First-principles data

With r²SCAN, we obtain for Ge2NbTi2Zr in P4mm, No. 99 a ΔHf of -0.7 eV per atom.

With MACE-MPA-0 (machine-learned potential), we obtain for Al5RhY in P4/mmm, No. 123 a ΔHf of -0.6 eV per atom.

Calculations on Mg4ZnCdO6 in C2/m with HSE yield a ΔHf of -2.3 eV per atom.

Calculations on wurtzite CdO in P6_3mc, No. 186 with RPA@r²SCAN yield a ΔHf of -1.2 eV per atom. Experiment gives CdO (Fm-3m) a formation enthalpy of -258.4 kJ/mol, or -1.339 eV/atom (298 K, Kubaschewski thermochemical tables).